Computed values

Hf2Sr2BaO7 (#139)
functional: r2SCANh
formation enthalpy: -3.54 eV/atom

OsInO4 (#109)
functional: r²SCAN
calculated band gap: 0.41 eV

CaSn2F6 (P42/m)
functional: GGA-PBE
calculated band gap: 3.99 eV

LiCuSbO4 (C2/c)
functional: r2SCAN+D4
maximum local magnetic moment: 0.65 μB
μ_0M_s: 0.00 T
energy of the lowest non-ferromagnetic order relative to the ferromagnetic state: -10 meV per magnetic atom

Ca3SbN (Pm-3m)
functional: r²SCAN
volume per atom: 22.8 Å³/atom
observed: volume 22.87 Å³/atom (diffraction)

pyrite-type PdAs2
functional: GGA-PBE
formation enthalpy: -0.32 eV/atom

GaCuSe2 (#21)
functional: HSE06
magnetization M: 0.00 Bohr magnetons per atom

NiSr2O3Cl (#129)
functional: r²SCAN
remark: the magnetic order is undecided
maximum local magnetic moment: 0.91 μB
μ_0M_s: 0.11 T
magnitude of the spin polarisation P at the Fermi energy: 100 %
energy of the lowest non-ferromagnetic order relative to the ferromagnetic state: 0.0 meV per magnetic atom

Fe6SiP (#123)
functional: GGA-PBE
volume per atom: 10.8 Å³/atom

IrCoLa2O6 (#14)
functional: PBE+U
volume per atom: 12.9 Å³/atom

Co2MnNbAs2 (#122)
functional: GGA-PBE
formation enthalpy: -0.34 eV/atom

TcLa2O5 (#11)
functional: r²SCAN
magnetization M: 0.00 Bohr magnetons per atom

AuAgBaTe2 (#62)
functional: r2SCAN+rVV10
compression modulus: 44 GPa

CaHfIr2 (Fm-3m)
functional: GGA-PBE
D_calc: 13.73 g/cm3
energy relative to competing phases: 110 meV/atom
cohesive energy: 6.31 eV/atom
electronic density of states at the Fermi level N(EF): 0.33 per eV per atom

NbCuK2Se4 (#70)
functional: r2SCAN+rVV10
volume per atom: 28.4 Å³/atom

Pt2ZrAl (P63/mmc)
functional: GGA-PBE
volume per atom: 17.4 Å³/atom